DFT results

Crystal  Space group  System  measured  Theory  Remark  Result
SrAg2GaSn  No. 44  -  -  DFT-r2SCAN  -  lowest zone-center optical phonon frequency (negative if imaginary) 54.78 cm-1
IrCuAl6  No. 123  -  -  rSCAN  -  near-Fermi-level density of states (DOS, window half-width ≈ 0.2 eV) 0.346 states/eV per atom
SrPdAuSi2  No. 119  -2.4% uniaxial strain along [110]  -  DFT-r2SCAN  -  average transverse strain 0.828 %
hexagonal MoTe2  -  -  highest zone-centre phonon 290 cm⁻¹ (micro-Raman)  r2SCAN+rVV10  without LO-TO splitting  highest phonon wavenumber at q = 0 (without LO–TO splitting) 293 cm-1
Ta2Ge  I4/mmm  on the lattice of Ta2Sn  -  DFT-r2SCAN  -  nearest-neighbor distance averaged over all atoms 2.923 Å; average of the 10 shortest interatomic distances from the Ge site 2.944 Å
Mg2Pd3Sb  P-3m1  +1.2% biaxial strain in the (0001) plane  -  DFT-r2SCAN  doubtful  E_strained − E_unstrained 3.250 meV/atom
BaIrNiGa  No. 160  -  -  r2SCAN+rVV10  -  near-Fermi-level density of states (DOS, window half-width ≈ 0.2 eV) 0.709 states/eV per atom; mean magnitude of the group velocity on the Fermi surface 2.404 10⁵ m/s; polarization-averaged intraband plasma energy 2.035 eV; in-plane Drude plasma frequency 2.373 eV; ħω_p,c 1.079 eV; directionally averaged resistivity–mean free path product 36.61 10⁻¹⁶ Ω m²
Fr2CuAgO4  No. 38  -  -  M06-SX  doubtful: it includes the strain energy of another functional's geometry  mixing energy relative to FrCuO2 and FrAgO2 in the Cmcm structure 9.810 meV/atom
MgFe2O3  No. 12  -  -  DFT-HSE06  not the ground state; doubtful  maximum spin magnetic moment on a single atom 3.570 μ_B
TaVWRu  No. 99  -  -  optB88-vdW  -  near-Fermi-level density of states (DOS, window half-width ≈ 0.2 eV) 0.531 states/eV per atom; mean magnitude of the group velocity on the Fermi surface 3.141 10⁵ m/s
Cu2GeS3  No. 44  +1.2% uniaxial strain along [001]  unstrained Cu2GeS3 (Cc): band gap 1.59 eV (exciton photoluminescence)  DFT-HSE06  doubtful  calculated E_g^dir 0.771 eV
MgTaIr2  No. 47  -  -  DFT (LDA)  -  volume per atom 14.9 Å^3/atom
YInN2  I41/amd  -  -  DFT-PBEsol  without LO-TO splitting  highest phonon wavenumber at q = 0 (without LO–TO splitting) 494 cm-1
BiCrO3  No. 167  -  BiCrO3 (C2/c): volume 11.77 Å³/atom (80 K, diffraction)  DFT-PBEsol  not the ground state  volume per atom 11.4 Å^3/atom
Ge3Si5  R3m  -  -  DFT-r2SCAN  without LO-TO splitting  highest phonon wavenumber at q = 0 (without LO–TO splitting) 495 cm-1
InGaN2  No. 160  +1% biaxial strain in the (0001) plane  -  PET-OMAD-S (machine-learned potential)  -  E_strained − E_unstrained 2.353 meV/atom; average in-plane stress (tensile positive) 2.818 GPa
Sr8RuIr3  No. 221  -1% uniaxial strain along [111]  -  DFT-PBEsol  -  near-Fermi-level density of states (DOS, window half-width ≈ 0.4 eV) 0.722 states/eV per atom; E_strained − E_unstrained 0.195 meV/atom; tension-positive uniaxial stress -0.225 GPa
ScCu2GaO4  No. 164  -  -  PET-OMat-S+D3(BJ) (machine-learned potential)  -  lowest zone-center optical phonon frequency (negative if imaginary) 43.11 cm-1; mean phonon thermal conductivity κ_ph at a temperature of 300 K 12.33 W/m-K; κ_ph(300 K) perpendicular to the c axis 10.55 W/m-K; c-axis lattice thermal conductivity at 300 K 15.88 W/m-K; Tr(κ_L)/3 at 300 K with zero isotopic mass variance 12.48 W/m-K
Ti2ZrC  No. 12  -  -  DFT-HSE06  -  near-Fermi-level density of states (DOS, window half-width ≈ 0.2 eV) 0.648 states/eV per atom; Hill shear modulus 50.15 GPa; polycrystalline Young's modulus (Hill) 132.8 GPa; ν_H 0.324; polycrystalline longitudinal sound velocity 6.016 km/s; aggregate shear-wave velocity V_S 3.068 km/s
Sc2InAlN4  No. 65  -  -  PET-OMat-S (machine-learned potential)  -  incompressibility 193 GPa
Rb2TeO3  No. 150  -  -  DFT-PBEsol  without LO-TO splitting  highest phonon wavenumber at q = 0 (without LO–TO splitting) 745 cm-1
CdI2-type SiS2  -  -0.5% uniaxial strain along [11-20]  -  r2SCAN+D3(BJ)  -  calculated E_g^dir 2.345 eV
Ga3AlAsSb3  Pmm2  -1.2% biaxial strain in the (100) plane  -  SevenNet-0 (machine-learned potential)  without LO-TO splitting  highest phonon wavenumber at q = 0 (without LO–TO splitting) 296 cm-1
MgPb4S5  No. 71  -  -  DFT-PBEsol  -  aggregate shear-wave velocity V_S 2.082 km/s; elastic Debye temperature θ_D 239.1 K
Ti2WIn  No. 123  -  -  HSE03+SOC  -  elastic Debye temperature θ_D 355.3 K
MgAg3  No. 194  -  MgAg3 (Pm-3m): volume 17.34 Å³/atom (diffraction)  DFT-r2SCAN  -  volume per atom 17.5 Å^3/atom
Cs2SbO3F  I4mm  -  -  TASK  -  directionally averaged hole effective mass (harmonic mean) 1.502 mₑ
BaCuInSn  No. 160  -  -  DFT-PBEsol  -  volume per atom 27.8 Å^3/atom
Co2RuSi2  No. 139  -1% biaxial strain in the (001) plane  -  r2SCAN+rVV10  -  calculated band gap E_g 0.00 eV
NbCoSi  F-43m  +3% uniaxial strain along [111]  -  DFT-r2SCAN  -  cell length a 5.624 Å; mass per unit volume 6.726 g/cm³; nearest-neighbor distance averaged over all atoms 2.416 Å; shortest center-to-vertex distance in the Si coordination polyhedron 2.414 Å; maximum distance from Si to its first-shell neighbors 2.497 Å; average transverse strain -0.769 %
Cu3Pt  R-3m  -  -  DFT-HSE06  -  volume per atom 13.1 Å^3/atom
InCl2I  No. 12  -  -  evGW0@r2SCAN  -  calculated band gap E_g 5.06 eV